Within HSE06@PBE, GaAl4B3P8 in Cm is found to have a calculated band gap of 1.49 eV.

PtMoS4 in C2/m (on the lattice of PtMoSe4) was studied in rev-vdW-DF2, where its density of electronic states g(E) within roughly 0.2 eV on either side of the Fermi level equals 0.563 states/eV per atom.

C₇H₁₁NO₅ in P1̄, triclinic was studied in SevenNet-l3i5+D3(BJ) (machine-learned potential), where its volume equals 8.5 Å³ per atom. Experiment gives it a volume of 9.05 Å³/atom (295 K, diffraction).

Ru₃NiAl₄ in Cmmm, orthorhombic (ε_[001] = -0.8%, uniaxial) was studied in r2SCAN meta-GGA, where its calculated band gap equals 0.00 eV.

Within r2SCAN meta-GGA, AgGa₂S₃Cl in Cm, monoclinic is found to have a polycrystalline shear modulus in the Voigt-Reuss-Hill approximation of 16.24 GPa, an E_VRH of 42.05 GPa, an isotropic Poisson ratio (VRH) of 0.294, a longitudinal sound velocity vl (polycrystalline) of 3.810 km/s and an aggregate shear-wave velocity VS of 2.056 km/s.

Within r2SCAN meta-GGA, PuS in P63/mmc (started as NiAs type) is found to have an E_form of -2.02 eV/atom. When PuS (Fm-3m) is measured, the formation enthalpy is -105 kcal/mol, or -2.2766 eV/atom (298 K).

Within SevenNet-l3i5 (machine-learned potential), K₆Fe₂O₅ in Cm, monoclinic is found to have a volume of 21.1 Å³ per atom.

Within HSE06 hybrid DFT, MnPtTe in R3m (-1.5% uniaxial strain along [1-100]) is found to have a largest local spin magnetic moment μ_spin of 4.419 Bohr magnetons.

NaAg₃HfTe₄ in P4̄3m, cubic (ε_[001] = +2.4%, uniaxial) was studied in HSE06 hybrid DFT, where its electron effective mass equals 0.81 m₀.

Within DFT (PBEsol), Sn₂TiO₄ in P4₂/mbc, tetragonal (ε_[110] = -1.5%, uniaxial) is found to have a directionally averaged hole effective mass (harmonic mean) of 0.741 m₀, a ΔE vs. the undeformed cell of 1.392 meV/atom and a σ (uniaxial, tension positive) of -1.718 GPa.

La4RuZn3 in Pmm2 was studied in DFT (PBEsol), where its bulk modulus equals 52 GPa.

Within DFT-LDA, Cr₂Ir₂Co₂GaSi in P4̄m2, tetragonal is found to have an elastic modulus C13 of 250.8 GPa, an elastic modulus C33 of 287.9 GPa, an elastic modulus C44 of 140.6 GPa, a largest local spin magnetic moment μ_spin of 2.308 Bohr magnetons, a M_orb for the most magnetic atomic species of 0.049 Bohr magnetons and an isotropic Poisson ratio (VRH) of 0.379.

CS₂ in Cmce, orthorhombic (2 GPa) was studied in HSE06+D3, where its distance from sulfur to the furthest atom in its first coordination sphere equals 1.540 Å and its (V − V0)/V0 equals -22.44 %.

Within r2SCAN meta-GGA, Mn₂Au₄Cu₃ in C2/m, monoclinic is found to have a magnetization M of 0.97 μB/atom.

In₂SSe₂ in R3m, rhombohedral was studied in HSE12s, where its calculated minimum direct energy gap equals 1.226 eV.

Within SevenNet-l3i5 (machine-learned potential), Ag₂CuAl₃ in P4/mmm, tetragonal (remark: doubtful: it relaxed to a cell whose proportions differ from the given one's by over 8%) is found to have a softest optical mode frequency at q = 0 (negative if unstable) of 21.24 cm-1.

Within HSE06 hybrid DFT, Cu₂ZnSnS₄ in I4̄, tetragonal (ε_[110] = -2.4%, uniaxial) is found to have a unit cell dimension c of 11.03 Å, a density of 4.567 g/cm3, a nearest-neighbor distance averaged over all atoms of 2.335 Å, a min. Zn–1NN distance of 2.343 Å, a distance from zinc to the furthest atom in its first coordination sphere of 2.348 Å and an average transverse strain of 0.719 %. When unstrained Cu2ZnSnS4 (kesterite, I-4) is measured, a = 5.427, c = 10.854 Å and the density is 4.56 g/cm³.

NbZn2Co in P4/mmm was studied in SevenNet-0 (machine-learned potential), where its volume equals 14.5 Å³ per atom.

Within GW (G₀W₀@PBE), Cs₃Cl₂Br in P6̄m2, hexagonal is found to have a calculated minimum direct energy gap of 6.899 eV.

tetragonal KNbO₃ (ε_biax = +2% in the (110) plane) was studied in PET-OMAD-S+D3(BJ) (machine-learned potential), where its ΔE vs. the undeformed cell equals 7.757 meV/atom and its mean in-plane stress σ∥ (positive = tensile) equals 4.758 GPa.

K3SbO4 in P-43n was studied in BLYP+D3 (remark: doubtful), where its directionally averaged hole effective mass (harmonic mean) equals 8.117 m₀.

Within r2SCAN meta-GGA, In₃Ga₂Sb₄As in I4̄m2, tetragonal is found to have an E_form of -0.25 eV/atom.

Within r2SCAN meta-GGA, Zn₄InAlO₇ in P6₃/mmc, hexagonal (-2.4% [11̄00] uniaxial strain, lateral dimensions fixed) is found to have a calculated minimum direct energy gap of 1.767 eV.

Within DFT-LDA, CaTl2Bi2 in I4/mmm (remark: doubtful: it includes the strain energy of another functional's geometry) is found to have a ΔE (vs. P63/mmc phase) of -43.92 meV/atom.

Cu₂HgSnS₂Te₂ in C2, monoclinic was studied in r2SCAN meta-GGA, where its density of electronic states g(E) within roughly 0.2 eV on either side of the Fermi level equals 0.034 states/eV per atom.

Within rVV10, C6H16B2Cl4N2 in P-1 (+4.5% biaxial strain in the (001) plane, other dimensions held) is found to have a ΔE vs. the undeformed cell of 3.265 meV/atom and a mean in-plane stress σ∥ (positive = tensile) of 0.969 GPa.

ZrRuCoAl in F4̄3m, cubic was studied in MACE-MPA-0 (machine-learned potential), where its bulk modulus equals 182 GPa.

Co₂NiSn in P4/mmm, tetragonal (fixed Pd₂NiSn cell) was studied in SevenNet-l3i5 (machine-learned potential) (remark: without LO-TO splitting), where its highest-frequency Γ mode without LO–TO splitting equals 161 cm-1.

A sheet of WMo₂S₆ (in-plane εxx = εyy = +1.5%) was studied in r2SCAN meta-GGA, where its EA equals 4.66 eV.

Within PET-OMat-S (machine-learned potential), CsCrS₂ in Immm, orthorhombic (remark: doubtful: it relaxed to a cell whose proportions differ from the given one's by over 8%) is found to have a softest optical mode frequency at q = 0 (negative if unstable) of 11.49 cm-1.

Within r2SCAN meta-GGA, PbSi₇C₃Ge₅ in R3m, rhombohedral (4 GPa) is found to have a density of electronic states g(E) within roughly 0.4 eV on either side of the Fermi level of 0.096 states/eV per atom.

Within DFT (PBEsol), Ca₂Co₂Cu in Immm, orthorhombic is found to have a magnetization M of 0.34 μB/atom.